Computed values

FePtB (space group Cm, No. 8) by MACE-MPA-0 (machine-learned potential) → lowest optical phonon at the zone centre (negative if imaginary) 59.96 cm⁻¹
spinel copper(II) gallate (space group Fd-3m, No. 227) by WC (remark: doubtful: it includes the strain energy of another functional's geometry) → energy of formation -1.50 eV/atom; vs experiment: formation enthalpy -1228 kJ/mol, or -1.8182 eV/atom (298 K)
BaTiO3 (space group I4/m) by DFT (r2SCAN) → volume 15.3 Å³/atom; vs experiment: BaTiO3 (R3m): volume 12.84 Å³/atom (diffraction)
WVN2 (space group P63/mmc), +3.6% uniaxial strain along [11-20] by DFT (PBE) → volume 9.7 Å³/atom